{"compound": "BaAsO2I", "space_group": "Ama2", "method": "r2SCAN", "optical dielectric constant calculated with r2SCAN": 4.26}
{"compound": "chalcopyrite silver gallium disulfide", "method": "r2SCAN+rVV10", "static dielectric constant ε_0": 8.9, "expt.": "static permittivity = 8.41 (average over crystal directions)"}
{"compound": "Pb3Bi2", "space_group": "R-3m", "method": "r2SCAN+rVV10", "volume per atom [Å³/atom]": 30.5}
{"compound": "PtCdSn", "space_group": "F-43m", "method": "PBE", "total magnetic moment per atom [μB per atom]": 0.00}
{"compound": "cubic perovskite cesium calcium tribromide", "space_group": "Pm-3m", "method": "HSE06", "computed band gap [eV]": 5.70}
{"compound": "CaCuSb", "space_group": "P63/mmc", "method": "HSE06", "computed minimum vertical gap between the valence and conduction bands [eV]": 1.30, "mass density [g/cc]": 5.28, "decomposition energy (negative if stable) [meV atom⁻¹]": -122}
{"compound": "PtGaGe", "space_group": "F-43m", "method": "r2SCAN", "solar absorptance of a flat surface [%]": 35, "plasmonic FOM (−Re ε/Im ε) at 800 nm": 0.49, "optical reflectance for 800 nm light [%]": 64, "visible light transmission (VLT) at 10 nm film thickness [%]": 30, "polarization contrast in reflectance at 800 nm [points]": 0}
{"compound": "GeWO4", "space_group": "Pmmn", "method": "the Bethe-Salpeter equation (on r2SCAN's bands)", "lowest singlet exciton binding energy from the Bethe–Salpeter equation [eV]": 0.788, "energy of the first bright exciton relative to the lowest singlet exciton [meV]": 8, "total oscillator strength of the lowest bright exciton [per nm³]": 2.55, "oscillator strength of the first bright exciton along its strongest polarization direction [per nm³]": 7.6, "ΔE_ST [meV]": 422.0}